First-principles data

Crystal; Space group; Case; Functional; Remark; Result; observed
ordered Hf0.25Zr0.75O2; P-4m2; +2.4% uniaxial strain along [110], other dimensions held; DFT (PBE); -; computed band-gap energy 3.9 eV; -
Al4AsN3; P-43m; -; DFT (PBE); doubtful; "HV (empirical estimate) 10.01 GPa; polycrystalline longitudinal sound velocity 8.070 km/s; S-wave velocity of the polycrystalline material 4.346 km/s; elastic Debye temperature θD 609.6 K"; -
ordered AlP0.5Sb0.5; R3m; -1.6% biaxial strain in the (0001) plane; HSE06 hybrid DFT; -; computed band-gap energy 0.9 eV; -
Cr3GaP; P-421m; -; PET-OMat-S (machine-learned potential); -; volume 14 A^3/atom; -
GaAl3O6; Cm; +2% biaxial strain in the (100) plane; PET-MAD-S 1.6 (machine-learned potential); -; volume 10 A^3/atom; -
WCrO4; Cmmm; -; LAK; -; magnetic moment 0.0 μ_B/atom; -
fluorite-type NiSi2; -; +3.6% shear strain between [001] and [110]; PET-OMat-S (machine-learned potential); without LO-TO splitting; highest phonon wavenumber at q = 0 (without LO–TO splitting) 311 cm-1; -
β-CrPO4; -; -; SCAN; not the ground state; "hole effective mass (harmonic mean over directions) 2.231 m_e; maximum site-projected spin moment 2.837 μB"; ordered moment 2.5 μB (β, CrVO4 type, for Cr, neutron diffraction)
RbCdClI2; P4/mmm; at 4 GPa; DFT (PBE); without LO-TO splitting; highest phonon wavenumber at q = 0 (without LO–TO splitting) 286 cm-1; -
RbAu3Se2; P-3m1; -; HSE06@PBE; -; computed band-gap energy 2.3 eV; -
CdAs2O6; P-31m; -; r2SCAN meta-GGA; -; volume 11 A^3/atom; volume 10.91 Å³/atom (293 K, diffraction)
AsNbO4; Cmcm; -; DFT (PBE); -; volume 14 A^3/atom; -